{"compound": "CdPb4S4Se", "space_group": "R3m", "method": "r2SCAN", "volume [Å³ per atom]": 25.9}
{"compound": "ZrPd5Ga", "space_group": "P4/mmm", "system": "+1% uniaxial strain along [001]", "method": "r2SCAN", "volume [Å³ per atom]": 16.1}
{"compound": "BaCdTiSe4", "space_group": "P21/m", "system": "-1% biaxial strain in the (100) plane", "method": "r2SCAN", "volume [Å³ per atom]": 29.0}
{"compound": "MgVF6", "space_group": "P4/mmm", "system": "P4/mmm order with 33% unlike pairs", "method": "CHGNet 0.3.0 (machine-learned potential)", "volume [Å³ per atom]": 15.4}
{"compound": "Ag2HgGeS4", "space_group": "I-42m", "method": "HSE06", "volume [Å³ per atom]": 23.3}
{"compound": "alpha-CO", "system": "-2.4% uniaxial strain along [001]", "method": "r2SCAN+D4", "volume [Å³ per atom]": 20.1}
{"compound": "SrTiIrAl", "space_group": "F-43m", "method": "HSE06", "volume [Å³ per atom]": 18.0}
{"compound": "MgZn2", "space_group": "C2/c", "method": "r2SCAN", "volume [Å³ per atom]": 16.3, "observed": "MgZn2 (P63/mmc): volume = 16.23 Å³/atom (diffraction)"}